Simulation summary

* NiMn2O4 (P4122): r²SCAN+U volume per atom 11 Å³ per atom [lab value: NiMn2O4 (Fd-3m): volume 10.77 Å³/atom (diffraction)]
* Nb$_3$N$_5$ (C2/m), spin-restricted: r2SCAN volume per atom 13 Å³ per atom
* Sc$_2$Te$_2$Se (Fddd): r²SCAN+rVV10 volume per atom 28 Å³ per atom
* Ba$_2$InCrN$_4$ (C2/m): r2SCAN volume per atom 18 Å³ per atom
* ScMoN$_2$ (P$\bar{1}$): r2SCAN volume per atom 10 Å³ per atom
* MgNiAl5 (P2/m): r2SCAN volume per atom 16 Å³ per atom
* Y$_2$Mn$_2$Te$_5$ (P$\bar{4}$m2): r²SCAN+rVV10 volume per atom 33 Å³ per atom
* V$_5$Cr$_2$B$_{12}$ (Immm): r2SCAN volume per atom 8 Å³ per atom
* Cm$_2$CoB$_3$ (P6/mmm): r2SCAN volume per atom 14 Å³ per atom
* SrSnNbN$_3$ (P2$_1$/c): r²SCAN+rVV10 volume per atom 16 Å³ per atom
* Ta$_3$Si (Pnma), spin-restricted: r²SCAN+rVV10 volume per atom 17 Å³ per atom
* Ag5S3 (Cmcm): r²SCAN+rVV10 volume per atom 20 Å³ per atom
* CmCoGa (P$\bar{6}$2m): r2SCAN volume per atom 18 Å³ per atom
* CoWO4(CO2) (Pc, #7): r²SCAN+U+rVV10 volume per atom 12 Å³ per atom
* SrHfSe3 (Cmcm): r²SCAN+rVV10 volume per atom 25 Å³ per atom
* Ni$_2$SnO$_5$ (P2/c): r²SCAN+U+rVV10 volume per atom 10 Å³ per atom
* K$_{18}$VAs$_5$S$_{24}$ (P$\bar{4}$): HSE06 volume per atom 29 Å³ per atom
* Lu$_3$RhO$_6$ (Ia$\bar{3}$): r²SCAN+rVV10 volume per atom 13 Å³ per atom
* Ru$_2$IrO$_7$ (P4$_2$/mmc): r²SCAN+rVV10 volume per atom 11 Å³ per atom
* Co2Hf2NbN5 (P1): r2SCAN volume per atom 11 Å³ per atom
* Sc$_3$N (C2/m): r2SCAN volume per atom 18 Å³ per atom
* Cu$_5$Si$_2$ (Pmmn): r2SCAN volume per atom 12 Å³ per atom
* GaO (P6$_3$/mmc): r2SCAN volume per atom 13 Å³ per atom
* Rb7Mn2I11 (C2/c): r²SCAN+U volume per atom 49 Å³ per atom
* MgFeO$_2$ (Fddd): r²SCAN+U volume per atom 10 Å³ per atom
* TaCr$_2$Al (Fm$\bar{3}$m): r2SCAN volume per atom 14 Å³ per atom
* Na$_6$Mn$_3$Si$_2$O$_{10}$ (P1): r²SCAN+U volume per atom 14 Å³ per atom
* BaCo$_2$O$_3$ (I4$_1$/amd): r2SCAN volume per atom 14 Å³ per atom
* ZrVTe$_4$ (P2$_1$/m): r²SCAN+rVV10 volume per atom 27 Å³ per atom
* W$_3$Ni$_3$SiP$_2$ (P$\bar{6}$2m): r2SCAN volume per atom 12 Å³ per atom
* TiCo2Pt (Fm-3m): r2SCAN volume per atom 13 Å³ per atom
* FeCo2Pd2Pt (Cmmm): r2SCAN volume per atom 14 Å³ per atom